Computed values

We ran HSE on orthorhombic perovskite yttrium scandate (remark: doubtful: it includes the strain energy of another functional's geometry) and found that its E_f is -3.77 eV atom⁻¹.
We ran r²SCAN on Rh5IrW2 in Amm2, no. 38 and found that its E_f is -0.30 eV atom⁻¹.
When Hg3CdTe4 in I-42m, no. 121 is calculated with r²SCAN, the E_f is -0.29 eV atom⁻¹.
We ran GGA-PBEsol on Pd6InSb in P-6m2 and found that its E_f is -0.44 eV atom⁻¹.
In experiments on AgInTe2 (I-42d), the formation enthalpy is -115.1 kJ/mol (powder, 298 K, solid-state EMF at 420-489 K). We ran GGA-PBEsol on silver indium telluride in R3m, no. 160 and found that its E_f is -0.17 eV atom⁻¹.
When GeSi7C8 in P-4m2, no. 115 is calculated with optB88-vdW (remark: doubtful: it includes the strain energy of another functional's geometry), the E_f is -0.20 eV atom⁻¹.
When PtRuTi4Si4 in C2/m, no. 12 is calculated with r²SCAN, the E_f is -0.82 eV atom⁻¹.
When CdKCs2F6 in C2/m, no. 12 is calculated with LDA (remark: doubtful: it includes the strain energy of another functional's geometry), the E_f is -2.50 eV atom⁻¹.
We ran LDA on InGaKCsCl6 in R3, no. 146 (remark: doubtful: it includes the strain energy of another functional's geometry) and found that its E_f is -1.56 eV atom⁻¹.
We ran rSCAN on Al3RhRu3Nb in Amm2, no. 38 (remark: doubtful: it includes the strain energy of another functional's geometry) and found that its E_f is -0.80 eV atom⁻¹.
When GaZnMn in P4/nmm, no. 129 is calculated with HSE (remark: doubtful), the E_f is 0.02 eV atom⁻¹.
When Ag5H3F2 in C2/m, no. 12 is calculated with rev-vdW-DF2, the E_f is -0.27 eV atom⁻¹.
We ran PET-MAD-S 1.6 (machine-learned potential) on Be2Li3NaTe2S2 in Cm, no. 8 and found that its E_f is -1.06 eV atom⁻¹.
We ran r²SCAN+SOC on InZnSc2 in P4/mmm, no. 123 and found that its E_f is -0.50 eV atom⁻¹.
When TaBiSnBaO6 in Cm, no. 8 is calculated with HSE, the E_f is -2.14 eV atom⁻¹.
We ran rSCAN on BaNbCuAs2 in I-4m2 (remark: doubtful: it includes the strain energy of another functional's geometry) and found that its E_f is -0.74 eV atom⁻¹.
When Ca2Ni3Au in R-3m is calculated with vdW-DF-C09, the E_f is -0.32 eV atom⁻¹.
We ran r²SCAN on SnSc2N in Immm, no. 71 and found that its E_f is -0.76 eV atom⁻¹.
We ran r²SCAN on Tl3RbSi2Se6 in P1, no. 1 and found that its E_f is -0.72 eV atom⁻¹.
We ran MS2 on Sn2Cd2As2PSb in C2, no. 5 (remark: doubtful: it includes the strain energy of another functional's geometry) and found that its E_f is -0.06 eV atom⁻¹.
We ran PET-OMat-S (machine-learned potential) on Mo4Zr in R-3m, no. 166 and found that its E_f is -0.02 eV atom⁻¹.
When Pt5Mn in Cmmm, no. 65 is calculated with r²SCAN, the E_f is -0.36 eV atom⁻¹.
We ran r²SCAN on Ag3Si in C2/m and found that its E_f is 0.23 eV atom⁻¹.
When BeRb4As2 in R-3m, no. 166 is calculated with r²SCAN+D3(BJ) (remark: doubtful: it includes the strain energy of another functional's geometry), the E_f is -0.53 eV atom⁻¹.
When ZnMgS2 in I-42d, no. 122 is calculated with PET-OMAD-S+D3(BJ) (machine-learned potential), the E_f is -1.18 eV atom⁻¹.
We ran r²SCAN on SnBi2SrO6 in R3, no. 146 and found that its E_f is -1.80 eV atom⁻¹.
When ZnHg6S2Se5 in R3m, no. 160 is calculated with MS-PBEl (remark: doubtful: it includes the strain energy of another functional's geometry), the E_f is -0.21 eV atom⁻¹.
We ran HSE on InBa2PO6 in Fm-3m, no. 225 and found that its E_f is -2.25 eV atom⁻¹.
We ran HSE on La2GaSi2 in P4/mbm and found that its E_f is -0.72 eV atom⁻¹.
When Rh3ScC in Pm-3m, no. 221 is calculated with GAM, the E_f is -0.34 eV atom⁻¹.
Experimentally, Ca2SiO4 (β (larnite), P21/c) has a formation enthalpy of -2307 kJ/mol (298 K). We ran WC on K2NiF4-type dicalcium silicate (remark: doubtful: it includes the strain energy of another functional's geometry) and found that its E_f is -3.04 eV atom⁻¹.
When ZnAl2B6 in P6/mmm is calculated with optB86b-vdW, the E_f is 0.04 eV atom⁻¹.